cubic CdGa2S4 (cadmium thiogallate) in #227, uniaxial strain ∥ [001]: -1.2% by MACE-MPA-0+D3(BJ) (machine-learned potential) => energy relative to the unstrained cell 0.291 meV/atom, uniaxial stress, positive in tension -0.398 GPa
hexagonal WCrN2 in #187 by revPBE => density of states within about 0.2 eV of the Fermi level 0.750 states/eV per atom, mean Fermi velocity 2.657 10⁵ m/s, spin polarisation near the Fermi level 46.10 %, largest spin moment on one atom 1.144 μB
rock salt lead selenide, ε_biax = -0.8% in the (001) plane by GW (G0W0@PBE) => calculated band gap 0.73 eV; vs expt.: unstrained PbSe (Fm-3m): band gap = 0.26 eV (295 K, optical absorption edge)
rhombohedral ordered Sc0.5Ga0.5N in #166 by HSEsol => calculated band gap 2.58 eV